- RuRh₄Ga₅ (space group P4/mmm, no. 123): GGA-PBEsol density of states within about 0.2 eV of the Fermi level 0.276 states/eV per atom, shear modulus (Hill average) 88.60 GPa, Young's modulus (Hill average) 233.7 GPa, elastic constant C11 327.4 GPa, elastic constant C12 162.8 GPa, elastic constant C13 154.1 GPa
- A15 niobium-germanium, uniaxial strain ε = +1.5% along [110]: TM density of states within about 0.2 eV of the Fermi level 1.346 states/eV per atom, energy relative to the unstrained cell 1.079 meV/atom, uniaxial stress, positive in tension 2.366 GPa
- Cu₃AsSe₄ (space group P-43m, no. 215), under an applied pressure of 1 GPa: rMS-RPBEl density of states within about 0.2 eV of the Fermi level 0.379 states/eV per atom
- α-zirconium (space group P6₃/mmc, no. 194), sheared by +3% between the [11-20] and [0001] axes: SCAN density of states within about 0.2 eV of the Fermi level 0.942 states/eV per atom, mean Fermi velocity 3.332 10⁵ m/s
- MnCu2Al Heusler alloy (space group Fm-3m): vdW-DF-C09 density of states within about 0.2 eV of the Fermi level 0.340 states/eV per atom, mean Fermi velocity 7.346 10⁵ m/s, spin polarisation near the Fermi level -1.27 %, largest spin moment on one atom 3.248 μB; vs measured: ordered moment 3.7 μB (for Mn, 77 K, neutron diffraction)
- TiHfWC3 (space group Imm2): HSE12s density of states within about 0.2 eV of the Fermi level 0.241 states/eV per atom
- HfSn₂Te₆ (space group P-3m1, no. 164): DFT-LDA density of states within about 0.2 eV of the Fermi level 0.383 states/eV per atom
- Zr₃Sn (space group P6₃/mmc, no. 194): HSE density of states within about 0.2 eV of the Fermi level 0.652 states/eV per atom
- NbWC (space group P3m1, no. 156): DFT-LDA density of states within about 0.2 eV of the Fermi level 0.353 states/eV per atom, mean Fermi velocity 6.406 10⁵ m/s
- TiNb₂Mo₃ (space group Cmm2, no. 35), +1.2% biaxial strain parallel to (100): HSE density of states within about 0.2 eV of the Fermi level 0.791 states/eV per atom, energy relative to the unstrained cell 5.334 meV/atom, mean in-plane stress, positive in tension 4.400 GPa
- MoNi₂Ru (space group P4/mmm, no. 123): r²SCAN density of states within about 0.2 eV of the Fermi level 1.518 states/eV per atom, mean Fermi velocity 2.676 10⁵ m/s, Drude plasma energy (mean over directions) 6.415 eV, Drude plasma energy (in the basal plane) 6.731 eV, Drude plasma energy (along c) 5.733 eV, resistivity times mean free path, ρλ (mean over directions) 5.107 10⁻¹⁶ Ω m²
- LiIn₂BiS₂ (space group I-4m2, no. 119): GAM density of states within about 0.2 eV of the Fermi level 0.199 states/eV per atom
- SrAg₂GaIn (space group Imm2, no. 44): r²SCAN+D3(BJ) density of states within about 0.2 eV of the Fermi level 0.428 states/eV per atom
- WNi2 (space group Immm), -1% biaxial strain in the (001) plane: optB88-vdW density of states within about 0.2 eV of the Fermi level 0.591 states/eV per atom, mean Fermi velocity 4.209 10⁵ m/s
- WAlO₄ (space group Cmmm, no. 65), +2% biaxial strain parallel to (001): DFT-LDA density of states within about 0.2 eV of the Fermi level 0.226 states/eV per atom, energy relative to the unstrained cell 12.40 meV/atom, mean in-plane stress, positive in tension 10.35 GPa
- Ru₂CuAl₃ (space group P3m1, no. 156), in the Ag₂CuAl₃ lattice: optB88-vdW density of states within about 0.2 eV of the Fermi level 0.695 states/eV per atom
- NbAl (space group Cm, no. 8): GGA-PBEsol density of states within about 0.2 eV of the Fermi level 0.617 states/eV per atom, Drude plasma energy (mean over directions) 2.285 eV, resistivity times mean free path, ρλ (mean over directions) 24.94 10⁻¹⁶ Ω m²
- Nb₃Ag₂ (space group I4/mmm, no. 139): GGA-PBEsol density of states within about 0.2 eV of the Fermi level 0.671 states/eV per atom, shear modulus (Hill average) 63.30 GPa, Young's modulus (Hill average) 168.2 GPa, elastic constant C11 233.1 GPa, elastic constant C12 145.4 GPa, elastic constant C13 121.6 GPa
- Lu₂PtAg (space group P4/mmm, no. 123): PBEsol+SOC density of states within about 0.2 eV of the Fermi level 0.572 states/eV per atom, mean Fermi velocity 6.213 10⁵ m/s
- CuMnAs (space group P4/nmm, no. 129), -3% (001) biaxial strain, out-of-plane dimension fixed: HSE12 (remark: not the ground state; doubtful: it relaxed to a cell whose proportions differ from the given one's by over 8%) density of states within about 0.2 eV of the Fermi level 0.133 states/eV per atom, spin polarisation near the Fermi level -5.55 %, largest spin moment on one atom 4.540 μB, energy relative to the unstrained cell 18.32 meV/atom, mean in-plane stress, positive in tension -6.436 GPa; vs measured: CuMnAs (tetragonal Cu2Sb type, P4/nmm): ordered moment 3.6 μB (film, for Mn, 300 K, neutron diffraction)
- Sc2AgSn (space group Fm-3m): r²SCAN-L density of states within about 0.2 eV of the Fermi level 1.088 states/eV per atom, mean Fermi velocity 1.853 10⁵ m/s
- Sc₂NiAg (space group P4/mmm, no. 123): HSE12s density of states within about 0.2 eV of the Fermi level 0.577 states/eV per atom, mean Fermi velocity 6.038 10⁵ m/s
- NiAs-type PtSn: r²SCAN density of states within about 0.2 eV of the Fermi level 0.349 states/eV per atom, mean Fermi velocity 10.19 10⁵ m/s
- Ca2CoO3 (space group P-3m1), on the lattice of Ca2MnO3: r²SCAN (remark: doubtful: the run may have ended in a false, metastable or unconverged electronic or spin state) density of states within about 0.2 eV of the Fermi level 0.868 states/eV per atom, spin polarisation near the Fermi level -100 %
- Cu₃Al₅ (space group Pmm2, no. 25): MS-B86bl density of states within about 0.2 eV of the Fermi level 0.330 states/eV per atom
- TiSe (space group P63/mmc), -1% uniaxial strain along [0001]: LDA (VWN) density of states within about 0.2 eV of the Fermi level 0.605 states/eV per atom, mean Fermi velocity 2.442 10⁵ m/s
- Ti₄RuAg (space group P4/mmm, no. 123): HSE03 density of states within about 0.2 eV of the Fermi level 0.441 states/eV per atom
- Nb₂RuCu (space group P4/mmm, no. 123): r²SCAN+rVV10 density of states within about 0.2 eV of the Fermi level 0.762 states/eV per atom, mean Fermi velocity 5.067 10⁵ m/s
- VTe4 (space group P4/mcc), on the lattice of TaTe4: r²SCAN density of states within about 0.2 eV of the Fermi level 0.402 states/eV per atom
- Rh₃PtGa₂ (space group P-3m1, no. 164), in the Rh₃NiGa₂ lattice: GGA-PBEsol density of states within about 0.2 eV of the Fermi level 0.488 states/eV per atom
- CaRh₂GeP (space group I4mm, no. 107): GGA-PBEsol density of states within about 0.2 eV of the Fermi level 0.509 states/eV per atom, shear modulus (Hill average) 68.13 GPa, Young's modulus (Hill average) 173.8 GPa, elastic constant C11 218.5 GPa, elastic constant C12 87.12 GPa, elastic constant C13 92.33 GPa
- ScGeS (space group P4/nmm, no. 129): rev-vdW-DF2 density of states within about 0.2 eV of the Fermi level 0.337 states/eV per atom